## RhAlCu6 (space group P4/mmm)
PET-OMat-S (machine-learned potential) results
remark: without LO-TO splitting
maximum zone-center phonon frequency (no LO-TO splitting): 303 cm-1

## rhombohedral KRhSe2 (space group No. 166)
mBJ results
conduction-band effective mass: 0.45 mₑ

## wurtz-stannite MgCu2SiSe4, -2.4% axial strain in the [010] direction
MACE-MPA-0 (machine-learned potential) results
mean atomic volume: 22.4 Å3/atom
observed: unstrained MgCu2SiSe4 (Pmn21): volume = 21.98 Å³/atom (293 K, diffraction)

## orthorhombic Sr2CdSb2 (space group No. 36)
PBEsol results
frequency of the lowest Γ-point optical mode (negative values denote imaginary frequencies): 50.99 cm-1

## tetragonal Ga3PSb2 (space group No. 119), at 1.5 gigapascals
r2SCAN results
mean atomic volume: 25.2 Å3/atom

## hexagonal hafnium disilicide (space group No. 180)
r2SCAN results
mean atomic volume: 16.0 Å3/atom
observed: HfSi2 (Cmcm): volume = 16.23 Å³/atom (diffraction)

## tetragonal Hf3NbCN2 (space group No. 107)
r2SCAN+rVV10 results
ΔE_f: -1.33 eV per atom

## orthorhombic BeZn2O3 (space group No. 44)
HSE06 results
mean atomic volume: 10.0 Å3/atom

## orthorhombic BaScAgS2Se (space group No. 63), at 3 gigapascals
r2SCAN+D3(BJ)-ATM+SOC results
mean atomic volume: 22.5 Å3/atom

## orthorhombic cadmium diphosphide (space group No. 33), under biaxial strain of -1.2% in the (001) plane
HSE06 results
frequency of the lowest Γ-point optical mode (negative values denote imaginary frequencies): 59.66 cm-1

## rhombohedral ZnPbPAs (space group No. 160), using the ZnSnPAs cell parameters
r2SCAN results
electronic density of states near the Fermi level (within about 0.2 eV): 0.052 states/eV per atom

## orthorhombic Sr6SiGeO2 (space group No. 44), at 2 gigapascals
revPBE0 results
theoretical band gap: 1.23 eV

## WRu2Zn (space group Fm-3m)
HSE06 results
mean atomic volume: 13.9 Å3/atom

## SrAuSb (space group P-6m2), -1.6% uniaxial strain along [11-20]
r2SCAN results
c lattice constant: 13.34 angstrom
density ρ: 7.984 g/cm3
average nearest-neighbour interatomic distance: 2.954 angstrom
minimum first-shell distance around Au: 2.703 angstrom
longest Au–neighbour distance in the first coordination sphere: 2.714 angstrom
avg. transverse strain ε_T: 0.512 %

## CuInAl2Ga2O8 (space group Imm2)
BEEF-vdW results
remark: doubtful: it includes the strain energy of another functional's geometry
CuInAl4O8–CuInGa4O8 mixing energy (F-43m endmembers as reference): 4.301 meV/atom

## cubic Li2TlAs (space group No. 225)
LDA results
frequency of the lowest Γ-point optical mode (negative values denote imaginary frequencies): 38.39 cm-1